First-principles data

optB86b-vdW predicts that PbB2S3F2 in P31m has an atomic volume of 16.6 A^3/atom. HSE06 gives LaSb2O4I in P4/mmm an atomic volume of 18.3 A^3/atom. PBEsol gives kesterite copper cadmium germanium sulfide an atomic volume of 19.4 A^3/atom. In experiments on Cu2CdGeS4 (Pmn21), the volume is 19.85 Å³/atom (diffraction). r2SCAN gives CaMg3Sc2Ag6 in I4mm an atomic volume of 19.9 A^3/atom. LDA predicts that Cu3Au-type Pt3In has an atomic volume of 15.7 A^3/atom. Measurements on it find a volume of 15.86 Å³/atom (diffraction). r2SCAN gives delafossite CuInO2 in R-3m (+1% uniaxial strain along [0001]) an atomic volume of 13.8 A^3/atom. As measured, unstrained CuInO2 (R-3m) has a volume of 13.60 Å³/atom (diffraction). vdW-DF2 gives Nb3C in Cmcm an atomic volume of 15.4 A^3/atom. Stillinger-Weber (force field) gives HgZn3STe3 in Amm2 an atomic volume of 27.4 A^3/atom. PBEsol predicts that SrAu2ZnSn in I-4m2 has an atomic volume of 22.7 A^3/atom. PET-OMat-S (machine-learned potential) predicts that CaZrN2 in R-3m (biaxially strained by -0.5% in the (0001) plane) has an atomic volume of 13.3 A^3/atom. r2SCAN gives PbCd2S3 in Imm2 an atomic volume of 28.4 A^3/atom. r²SCAN+D3(BJ)-ATM gives Fr2Li3Br5 in C2/m an atomic volume of 31.7 A^3/atom. rVV10 gives Ta3CuZn2 in P4/mmm an atomic volume of 15.9 A^3/atom. rev-vdW-DF2 predicts that NaLaTe2 in R-3m has an atomic volume of 34.1 A^3/atom. rSCAN predicts that CuAl in Pm-3m (biaxially strained by +1.6% in the (001) plane) has an atomic volume of 12.8 A^3/atom. As measured, unstrained CuAl (C2/m) has a volume of 14.03 Å³/atom (diffraction). r²SCAN+D3(BJ) predicts that CsTaOBrF3 in P1 has an atomic volume of 22.8 A^3/atom. HSE06 predicts that A15 niobium-three-tin ([111] axis strained uniaxially by -1%) has an atomic volume of 18.5 A^3/atom. In experiments on unstrained Nb3Sn (Pm-3n), the volume is 18.42 Å³/atom (diffraction). PBEsol predicts that Sc2HfInC in P4/mmm ([110] axis strained uniaxially by +0.5%) has an atomic volume of 18.1 A^3/atom. HISS predicts that ZrAuCuAl in F-43m has an atomic volume of 16.6 A^3/atom. HSE06 predicts that CaZnSi in P6_3/mmc has an atomic volume of 21.4 A^3/atom. PET-MAD-S 1.6 (machine-learned potential) predicts that ZrNbGa4 in F-43m has an atomic volume of 16.0 A^3/atom. HISS gives BeCd2Te3 in Cc an atomic volume of 29.9 A^3/atom. Stillinger-Weber (force field) predicts that ordered Zn0.25Hg0.75Se in I-42m has an atomic volume of 26.7 A^3/atom. r2SCAN predicts that Hf3AuAl3Si2 in P-62m has an atomic volume of 16.9 A^3/atom.